First-principles data

With vdW-DF-C09, we obtain for PdNa2I6 (I4/mmm) a volume of 34.6 Å³ per atom.
With GGA-PBE, we obtain for Sn2Mn3Ti3 (P-6m2) (uniaxially strained by +1% along [0001]) (remark: doubtful) a volume of 16.6 Å³ per atom.
Calculations on HfGeSn3S5Se5 (P3m1) with PET-OMat-S+D3(BJ) (machine-learned potential) yield a volume of 23.2 Å³ per atom.
With GGA-PBE, we obtain for Ga5As3Sb2 (Cm) (-2.25% biaxial strain in the (001) plane) a volume of 25.5 Å³ per atom.
With vdW-DF-cx, we obtain for CdAg2 (I4/mmm) (biaxially strained by +1.5% in the (001) plane) a volume of 18.1 Å³ per atom.
With AM05, we obtain for CuO (P63mc) (at 2.5 GPa) a volume of 10.9 Å³ per atom. When CuO (C2/c) at ambient pressure is measured, the volume is 10.11 Å³/atom (diffraction).
Calculations on Mg3GaAlO6 (R3m) with r2SCAN+rVV10 yield a volume of 10.7 Å³ per atom.
With GGA-PBE, we obtain for GaSc2Y2N5 (I4/mmm) a volume of 12.7 Å³ per atom.
Calculations on Sn2Si3Ge5 (R3m) with GGA-PBE yield a volume of 25.0 Å³ per atom.
Calculations on beta-AlLi (7.5 GPa) with LDA yield a volume of 13.7 Å³ per atom.
With GGA-PBE, we obtain for Sb2O5 (I4/mmm) a volume of 18.8 Å³ per atom. Experiment gives Sb2O5 (C2/c) a volume of 11.37 Å³/atom (diffraction).
Calculations on MgGe2PbO5 (P3m1) with rVV10 yield a volume of 15.1 Å³ per atom.
Calculations on VNbC (P3m1) with PET-OMat-S (machine-learned potential) yield a volume of 12.6 Å³ per atom.
With GGA-PBE, we obtain for RuMo (P-6m2) (biaxially strained by +1.6% in the (0001) plane) a volume of 15.1 Å³ per atom.
With GGA-PBE, we obtain for Ni4Ge8Si (I4_1/a) a volume of 16.6 Å³ per atom.
Calculations on L12 Pt3Mn (Pm-3m) with GGA-PBE yield a volume of 15.1 Å³ per atom. When it is measured, the volume is 14.80 Å³/atom (diffraction).